First-principles data

Q: What does PBE give for ZnSiBi2 (space group R3m, #160)?
A: The lattice constant a is 4.510 Å, the c-axis length is 21.76 Å, the volumetric mass density is 6.647 g/cm^3 and the mean nearest-neighbour (NN) spacing is 2.716 Å.

Task: estimate the r2SCAN result for SnSi4Ge5 (space group I-4) (-0.8% uniaxial strain along [001]).
Answer: lattice constant a 8.948 Å, c-axis length 5.611 Å, volumetric mass density 4.393 g/cm^3, mean nearest-neighbour (NN) spacing 2.420 Å, minimum first-shell distance around Si 2.396 Å and distance from silicon to the furthest atom in its first coordination sphere 2.418 Å

Task: estimate the LDA result for Cs2In2Br3F3 (space group R3m, #160) ((0001) in-plane biaxial strain of +2.4%).
Answer: lattice constant a 7.385 Å, c-axis length 16.94 Å, volumetric mass density 4.933 g/cm^3, mean nearest-neighbour (NN) spacing 2.536 Å, minimum first-shell distance around In 2.072 Å and distance from indium to the furthest atom in its first coordination sphere 2.652 Å

Task: estimate the PBE result for YFe4Sn4Ge2 (space group I-42m).
Answer: lattice constant a 6.402 Å and c-axis length 9.658 Å

Q: What does PBEsol give for BiSbTe4 (space group P-6m2)?
A: The lattice constant a is 4.074 Å, the c-axis length is 12.97 Å, the volumetric mass density is 7.496 g/cm^3 and the mean nearest-neighbour (NN) spacing is 3.109 Å.

Q: What does PBE give for CrSi3P3 (space group P21)?
A: The lattice constant a is 6.152 Å, the lattice parameter b is 5.928 Å, the c-axis length is 13.28 Å and the β angle of the conventional unit cell is 90.00 °.

Task: estimate the PBEsol result for ordered Zr0.5Ti0.5O2 (space group Cmmm, #65) ((001) in-plane biaxial strain of +0.5%).
Answer: lattice constant a 6.667 Å, lattice parameter b 6.734 Å, c-axis length 3.094 Å, volumetric mass density 4.855 g/cm^3, mean nearest-neighbour (NN) spacing 1.991 Å and minimum first-shell distance around Ti 1.966 Å
As measured, unstrained Zr0.5Ti0.5O2 (orthorhombic, Pbcn) has a density of 5.15 g/cm³ (theoretical density from unit cell).

Task: estimate the PBEsol result for the tantalum tungsten molybdenum nitride TaW2MoN4 (space group P3m1, #156) ((0001) in-plane biaxial strain of -1.2%).
Answer: lattice constant a 2.933 Å, c-axis length 12.62 Å, volumetric mass density 12.38 g/cm^3, mean nearest-neighbour (NN) spacing 1.976 Å, minimum first-shell distance around W 1.957 Å and distance from tungsten to the furthest atom in its first coordination sphere 2.078 Å

Task: estimate the PBE+D3(BJ) result for the niobium tungsten molybdenum selenide NbWMo2Se8 (space group P3m1, #156) (at 4 GPa).
Answer: lattice constant a 3.266 Å, c-axis length 24.44 Å, volumetric mass density 8.091 g/cm^3, mean nearest-neighbour (NN) spacing 2.527 Å, minimum first-shell distance around Se 2.515 Å and distance from selenium to the furthest atom in its first coordination sphere 2.554 Å

Task: estimate the r2SCAN result for Ga2NAs (space group Pmn2_1, #31).
Answer: lattice constant a 3.591 Å, lattice parameter b 7.314 Å, c-axis length 4.969 Å, volumetric mass density 5.811 g/cm^3, mean nearest-neighbour (NN) spacing 2.072 Å and minimum pair distance r_min around Ga sites 1.966 Å

Task: estimate the PBEsol result for rock-salt ScBi (space group Fm-3m, #225).
Answer: lattice constant a 5.940 Å, volumetric mass density 8.046 g/cm^3 and mean nearest-neighbour (NN) spacing 2.970 Å
Experimentally, it has a = 5.954 Å (NaCl type, X-ray diffraction).

Q: What does PBE+U give for the rubidium zinc vanadium oxide Rb2ZnV2O7 (space group Cc, #9)?
A: The lattice constant a is 7.460 Å, the lattice parameter b is 14.33 Å, the c-axis length is 10.04 Å and the β angle of the conventional unit cell is 109.6 °.

Q: What does PBE give for the scandium yttrium aluminum nitride Sc4YAl2N7 (space group R3m, #160) (at 16 GPa)?
A: The lattice constant a is 3.087 Å, the c-axis length is 52.69 Å, the volumetric mass density is 4.819 g/cm^3, the mean nearest-neighbour (NN) spacing is 2.159 Å, the minimum first-shell distance around Al is 2.091 Å and the distance from aluminum to the furthest atom in its first coordination sphere is 2.094 Å.

Q: What does PBE give for the calcium manganese oxide Ca3Mn2O7 (space group Cmcm, #63)?
A: The lattice constant a is 19.16 Å, the lattice parameter b is 5.391 Å, the c-axis length is 5.290 Å, the volumetric mass density is 4.158 g/cm^3, the mean nearest-neighbour (NN) spacing is 2.005 Å and the minimum first-shell distance around Ca is 2.296 Å.
Experimentally, it has a = 19.37, b = 5.27, c = 5.27 Å (diffraction, on the paper's own axes).

Task: estimate the PBEsol result for the Ni-Cu-Al compound Ni3CuAl4 (space group P4/mmm, #123) (under uniaxial strain of -1.5% in the [001] direction).
Answer: lattice constant a 4.085 Å, c-axis length 5.725 Å, volumetric mass density 6.041 g/cm^3, mean nearest-neighbour (NN) spacing 2.486 Å, minimum first-shell distance around Cu 2.511 Å and distance from copper to the furthest atom in its first coordination sphere 2.511 Å

Q: What does PBEsol give for NiAs-type NiTe (space group P6_3/mmc, #194) ((0001) in-plane biaxial strain of +0.5%)?
A: The lattice constant a is 3.993 Å, the c-axis length is 5.150 Å, the volumetric mass density is 8.700 g/cm^3, the mean nearest-neighbour (NN) spacing is 2.608 Å, the minimum first-shell distance around Ni is 2.575 Å and the distance from nickel to the furthest atom in its first coordination sphere is 2.641 Å.
Experimentally, unstrained NiTe (NiAs type, P63/mmc) has a = 3.964 Å (X-ray powder diffraction) and a density of 8.5 g/cm³ (X-ray density, X-ray powder diffraction).

Task: estimate the PBE+D3(BJ) result for WS2 (space group P63/mmc) (at 3 GPa).
Answer: lattice constant a 3.129 Å, c-axis length 11.77 Å, volumetric mass density 8.252 g/cm^3, mean nearest-neighbour (NN) spacing 2.398 Å, minimum first-shell distance around W 2.398 Å and distance from tungsten to the furthest atom in its first coordination sphere 2.398 Å
In the lab, WS2 (C7, P63/mmc) at ambient pressure shows a density of 7.5 g/cm³. In the lab, WS2 (molybdenite, P63/mmc) at ambient pressure shows a = 3.145, c = 12.25 Å.

Task: estimate the PBEsol result for SrMgCuSb2 (space group P3m1).
Answer: lattice constant a 4.438 Å, c-axis length 7.838 Å, volumetric mass density 5.203 g/cm^3 and mean nearest-neighbour (NN) spacing 2.838 Å

Q: What does PBEsol give for ordered Ga0.5Al0.5Sb (space group P3m1, #156) ((11-20) in-plane biaxial strain of +1%)?
A: The lattice constant a is 4.355 Å, the c-axis length is 7.203 Å, the volumetric mass density is 4.814 g/cm^3, the mean nearest-neighbour (NN) spacing is 2.663 Å, the minimum first-shell distance around Ga is 2.660 Å and the distance from gallium to the furthest atom in its first coordination sphere is 2.675 Å.

Q: What does r2SCAN give for the copper gallium tungsten oxide CuGaW2O8 (space group P2, #3) (under uniaxial strain of -3.6% in the [001] direction)?
A: The lattice constant a is 4.667 Å, the lattice parameter b is 5.729 Å, the c-axis length is 4.748 Å, the volumetric mass density is 8.227 g/cm^3, the mean nearest-neighbour (NN) spacing is 1.868 Å and the minimum first-shell distance around Cu is 2.038 Å.

Task: estimate the PBE result for the aluminum nitride AlN ((0001) in-plane biaxial strain of -0.5%).
Answer: lattice constant a 3.113 Å, c-axis length 5.030 Å, volumetric mass density 3.225 g/cm^3, mean nearest-neighbour (NN) spacing 1.896 Å, minimum first-shell distance around N 1.896 Å and distance from nitrogen to the furthest atom in its first coordination sphere 1.912 Å
When unstrained AlN (wurtzite, P63mc) is measured, a = 3.11, c = 4.98 Å (300 K) and the density is 3.3 g/cm³ (298 K).

Q: What does PBE give for the hafnium tin oxide HfSnO4 (space group Cmmm, #65) ((100) in-plane biaxial strain of +1.6%)?
A: The lattice constant a is 6.801 Å, the lattice parameter b is 7.008 Å, the c-axis length is 3.274 Å, the volumetric mass density is 7.687 g/cm^3, the mean nearest-neighbour (NN) spacing is 2.107 Å and the minimum first-shell distance around Sn is 2.093 Å.

Q: What does r2SCAN+D3(BJ) give for ZrPtAs2Cl2 (space group P2/m, #10) (at 6 GPa)?
A: The lattice constant a is 5.906 Å, the lattice parameter b is 3.652 Å, the c-axis length is 6.330 Å, the volumetric mass density is 7.147 g/cm^3, the mean nearest-neighbour (NN) spacing is 2.462 Å and the minimum first-shell distance around Cl is 2.478 Å.

Task: estimate the PBEsol result for AlBN2 (space group R3m, #160).
Answer: lattice constant a 2.847 Å, c-axis length 14.01 Å, volumetric mass density 3.333 g/cm^3, mean nearest-neighbour (NN) spacing 1.642 Å, minimum first-shell distance around Al 1.805 Å and distance from aluminum to the furthest atom in its first coordination sphere 1.881 Å

Task: estimate the PBEsol result for Cu (space group Fm-3m).
Answer: lattice constant a 3.578 Å, volumetric mass density 9.217 g/cm^3 and mean nearest-neighbour (NN) spacing 2.530 Å
Experiment gives Cu (Fm-3m) a = 3.615 Å (291 K, X-ray diffraction) and a density of 8960 kg/m³ (at STP).

Q: What does PBEsol give for the hafnium zirconium chromium nitride HfZrCrN3 (space group P3m1, #156) (under uniaxial strain of +0.75% in the [1-100] direction)?
A: The lattice constant a is 3.167 Å, the c-axis length is 7.288 Å, the volumetric mass density is 9.583 g/cm^3, the mean nearest-neighbour (NN) spacing is 2.156 Å, the minimum first-shell distance around Hf is 2.189 Å and the distance from hafnium to the furthest atom in its first coordination sphere is 2.242 Å.

Task: estimate the PBEsol result for Ta2NbTiN4 (space group P3m1).
Answer: lattice constant a 2.941 Å, c-axis length 21.71 Å, volumetric mass density 11.40 g/cm^3, mean nearest-neighbour (NN) spacing 2.165 Å, minimum first-shell distance around Ti 2.133 Å and distance from titanium to the furthest atom in its first coordination sphere 2.153 Å

Task: estimate the PBE result for the vanadium oxide V2O5 (space group I4/mmm, #139) (at 1.5 GPa).
Answer: lattice constant a 4.982 Å, c-axis length 8.763 Å, volumetric mass density 2.777 g/cm^3 and mean nearest-neighbour (NN) spacing 1.789 Å
Experimentally, V2O5 (Pmmn) at ambient pressure has a density of 3.4 g/cm³ (given as relative density).

Q: What does PBEsol give for the cobalt silver germanide CoAgGe2 (space group Pmn2_1, #31)?
A: The lattice constant a is 3.377 Å, the lattice parameter b is 5.800 Å, the c-axis length is 6.196 Å, the volumetric mass density is 8.540 g/cm^3 and the mean nearest-neighbour (NN) spacing is 2.408 Å.

Task: estimate the PBE+U result for the lithium chromium iron oxide Li5CrFe4O10 (space group R-3m, #166).
Answer: lattice constant a 2.977 Å and c-axis length 73.18 Å

Q: What does PBE+U give for the potassium sodium manganese oxide K6Na8Mn2O9 (space group P-3, #147)?
A: The lattice constant a is 7.174 Å and the c-axis length is 9.858 Å.

Q: What does PBEsol give for CaSO4 (space group P6222)?
A: The lattice constant a is 6.961 Å, the c-axis length is 6.249 Å, the volumetric mass density is 2.586 g/cm^3 and the mean nearest-neighbour (NN) spacing is 1.630 Å.
Experiment gives it a = 6.969, c = 6.3 Å (diffraction) and a density of 2.61 g/cm³ (γ).